Calculated properties

r2SCAN+D3(BJ) gives Mo3S3Se2Te (space group No. 8) a cell volume per atom of 20.1 Å³/atom.
r2SCAN gives Ag10SiGe (space group Imm2) a cell volume per atom of 17.1 Å³/atom.
r2SCAN50 predicts that CGe2Si5 (space group No. 121) has a cell volume per atom of 17.2 Å³/atom.
r2SCAN+D3(BJ)-ATM predicts that KAgTl2O2 (potassium silver thallium oxide) (space group No. 8) has a cell volume per atom of 21.3 Å³/atom.
PBEsol gives AuCuGa2Te4 (space group I-42m) a cell volume per atom of 28.1 Å³/atom.
HSE06 predicts that CdHg6Se5Te2 (space group R3m) has a cell volume per atom of 31.1 Å³/atom.
r2SCAN+rVV10 predicts that IrCuMg4 (space group P4/mmm) has a cell volume per atom of 19.9 Å³/atom.
PBEsol predicts that ScGaAl2N4 (scandium gallium aluminum nitride) (space group No. 65) has a cell volume per atom of 9.4 Å³/atom.
HSE06 gives Sn3Si2 (tin silicide) (space group No. 44) a cell volume per atom of 28.5 Å³/atom.
r2SCAN+rVV10 gives LiCdAs (space group R-3m) a cell volume per atom of 21.4 Å³/atom.
r2SCAN predicts that intermetallic IrRhZnGa (space group No. 216) ((110) biaxial strain, ε = +3%) has a cell volume per atom of 13.9 Å³/atom.
SOGGA predicts that Sn2Ge5C (space group No. 35) ((100) biaxial strain, ε = +0.8%) has a cell volume per atom of 22.2 Å³/atom.
r2SCAN predicts that Ti2Pr2O5S2 (space group No. 139) has a cell volume per atom of 15.8 Å³/atom.
r2SCAN gives SrAg2PbCl6 (space group R-3) (+0.75% uniaxial strain along [1-100]) a cell volume per atom of 29.4 Å³/atom.
When BaCO3 (Pnma) is measured, the volume is 15.23 Å³/atom (diffraction). r2SCAN predicts that BaCO3 (space group Ama2) has a cell volume per atom of 16.0 Å³/atom.
PET-OMAD-S (machine-learned potential) gives Ti2Ir2BiSb (titanium iridium bismuth antimonide) (space group No. 115) a cell volume per atom of 19.6 Å³/atom.
MACE-MPA-0 (machine-learned potential) predicts that intermetallic Nb2PtAu (space group No. 65) has a cell volume per atom of 17.0 Å³/atom.
Measurements on Cd2Y (P-3m1) find a volume of 24.09 Å³/atom (diffraction). mBEEF predicts that intermetallic Cd2Y (space group No. 227) has a cell volume per atom of 23.9 Å³/atom.
In experiments on MgTe (P63mc), the volume is 32.42 Å³/atom (diffraction). PET-MAD-S 1.6 (machine-learned potential) predicts that MgTe (magnesium telluride) (space group No. 225) has a cell volume per atom of 26.4 Å³/atom.
r2SCAN predicts that InAlN2 (indium aluminum nitride) (space group No. 160) ((10-10) biaxial strain, ε = +1.6%) has a cell volume per atom of 13.2 Å³/atom.
MACE-MPA-0 (machine-learned potential) predicts that PtNi2Si4 (platinum nickel silicide) (space group No. 166) (at p = 3 GPa) has a cell volume per atom of 13.7 Å³/atom.
r2SCAN gives TaNbGe (space group Fmmm) (-1% uniaxial strain along [001]) a cell volume per atom of 16.8 Å³/atom.
HISS predicts that Ni4Sn5Ge3 (space group P-43m) (+2.4% uniaxial strain along [001]) has a cell volume per atom of 18.1 Å³/atom.
HISS predicts that intermetallic HfZrCrMo3 (space group No. 160) has a cell volume per atom of 17.1 Å³/atom.